Computed values

r2SCAN run on monoclinic Rb4H2O2BrCl [Pm] finished: lowest optical phonon at the zone centre (negative if imaginary) = 40.33 cm⁻¹, mean electronic relative permittivity = 2.364, long-wavelength refractive index (mean over directions) = 1.538
r2SCAN run on orthorhombic InZnPdRh [Cmm2] finished: density of states within about 0.4 eV of the Fermi level = 0.313 states/eV per atom, highest zone-centre vibration of the computed cell = 210.2 cm⁻¹
r2SCAN run on rhombohedral zinc hexafluorozirconate (ZnZrF6) [R-3] finished: lowest optical phonon at the zone centre (negative if imaginary) = 81.44 cm⁻¹, mean electronic relative permittivity = 2.220, long-wavelength refractive index (mean over directions) = 1.490, birefringence (extraordinary less ordinary index) = 0.008
r2SCAN+rVV10 run on monoclinic Sn2Ge2Se3Te [Pm] finished: mean electron mass = 0.41 electron masses
r2SCAN+D4 run on trigonal ZnHgMgSe3 [P3m1], -2% (11-20) biaxial strain finished: volume = 25.3 Å³ per atom
PET-OMat-S (machine-learned potential) run on cubic AlCoVLi [F-43m], -2.4% (001) biaxial strain (remark: without LO-TO splitting) finished: top optical phonon = 529 cm⁻¹
HSE06 run on orthorhombic MoTiTe4 [Pmmn] (remark: doubtful: it includes the strain energy of another functional's geometry) finished: energy of formation = -0.46 eV per atom
r2SCAN+D3(BJ) run on monoclinic Hg3CdO4 [Pm] (remark: doubtful: the cell and its end members may not have kept one structure) finished: energy of mixing from HgO and CdO in the Pnma structure = 44.07 meV/atom
PET-OMAD-S (machine-learned potential) run on rhombohedral B2PSb [R3m] finished: elastic constant C44 = 81.42 GPa, Poisson's ratio (Hill average) = 0.221, Vickers hardness (empirical estimate) = 13.31 GPa, longitudinal speed of sound in a polycrystal = 7.041 km/s, transverse speed of sound in a polycrystal = 4.212 km/s, elastic Debye temperature = 568.2 K
HSE06 run on tetragonal GaMgP [P4/nmm] finished: density of states within about 0.4 eV of the Fermi level = 0.268 states/eV per atom
PBEsol run on orthorhombic GaZn4Ge [Pmmm] (remark: without LO-TO splitting) finished: top optical phonon = 167 cm⁻¹
LDA run on cubic GaZnRhMg [F-43m] finished: volume = 14.1 Å³ per atom
r2SCAN+D3(BJ)+SOC run on Zn3TeN4 [I-42m] finished: volume = 12.4 Å³ per atom
PBEsol run on W3VCN [Imm2], +1.5% biaxial strain in the (010) plane (remark: without LO-TO splitting) finished: top optical phonon = 722 cm⁻¹
PBEsol run on orthorhombic SnGaYAg [Pmmm] finished: energy of formation = -0.50 eV per atom
r2SCAN run on cubic pyrochlore calcium pyrotantalate, under uniaxial strain of -1.5% in the [111] direction finished: energy relative to the unstrained cell = 2.622 meV/atom, uniaxial stress, positive in tension = -4.341 GPa
SCAN+rVV10 run on A15 Ta3Au [Pm-3n] finished: volume = 17.1 Å³ per atom [experimental value: volume = 17.78 Å³/atom (diffraction)]
r2SCAN run on monoclinic In3Al3P5Bi [Cm] finished: mean distance from Al to its 4 nearest neighbours = 2.473 Å
PBEsol+SOC run on tetragonal TaYSbO [P4/nmm] finished: density of states within about 0.2 eV of the Fermi level = 0.525 states/eV per atom
r2SCAN run on LaLiBi2 [P4/nmm], on the lattice of LaPdBi2 finished: mean distance to the nearest neighbour = 3.087 Å, mean distance from the Li site to its 4 nearest neighbours = 2.806 Å
DD-RSH-CAM run on orthorhombic ZnCd2S3 [Cmc21] finished: calculated smallest direct gap = 3.146 eV
SCAN run on tetragonal GaZnTaGe [I-4m2] finished: density of states within about 0.2 eV of the Fermi level = 0.381 states/eV per atom, mean Fermi velocity = 4.428 10⁵ m/s
r2SCAN+rVV10 run on hexagonal InCu6Mg [P-6m2] finished: energy of formation = -0.03 eV per atom
r2SCAN run on monoclinic B4NPAs2 [Pm] (remark: without LO-TO splitting) finished: top optical phonon = 856 cm⁻¹